DFT results

AuSb2S2 (space group No. 2), zinc-on-gold substitution (Zn(Au)), substituted fraction x = 1/6 / rVV10 / substitution energy: 0.3 eV
ordered Ge0.25Si0.75 (space group No. 115), tin-on-silicon substitution (Sn(Si)) (site 3 of 4), substituted fraction x = 1/24 / rev-vdW-DF2 (remark: doubtful: it includes the strain energy of another functional's geometry) / substitution energy: 0.6 eV
Rb2ZrCl4Br2 (space group C2/m), (010) surface, 10.9 Å film / hybrid DFT (HSE06) / computed smallest direct gap: 4.528 eV [experiment: bulk Rb2ZrCl4Br2 (alloy, Fm-3m): optical gap = 3.78 eV (optical band gap)]
Cs2TiClBr5 (space group I4mm), (100) surface, 11.2 Å film / PET-OMat-S+D3(BJ) (machine-learned potential) / surface energy: 0.2 J/m2
TiAu8 (space group I4/mmm) / EAM (force field) / volume: 17 Å³/atom
MoTi4C4N (space group No. 166), ruthenium-on-molybdenum substitution (Ru(Mo)), substituted fraction x = 1/4 / SG4 (remark: doubtful: it includes the strain energy of another functional's geometry) / substitution energy: 1.8 eV
CdAt2 (space group No. 164), 2D sheet, 1-layer-thick film / TPSS (remark: doubtful: it includes the strain energy of another functional's geometry) / formation energy: -0.6 eV/atom
AgNb6BaO9 (space group No. 8), two dopants in close proximity / DFT (PBEsol) (remark: doubtful: the reference from which the result counts may be unsound) / interaction energy of the pair (negative for attraction): -0.356 eV
Zn7Ru9Sb8 (space group No. 225), indium-on-zinc substitution (In(Zn)) (8-fold site), substituted fraction x = 1/7 / r2SCAN+SOC / substitution energy: 0.9 eV
Ni2BaSi(100) surface (space group No. 59), 8.0 Å thick / DFT-LDA / work function: 3.0 eV
TiAl3-type InPd3 / r2SCAN+SOC / density of states within about 0.4 eV of the Fermi level: 0.484 states/eV per atom
Hf2Ti3Ge4 (space group P21/c), (100) surface, 12.9 Å film / EV93 / work function: 4.3 eV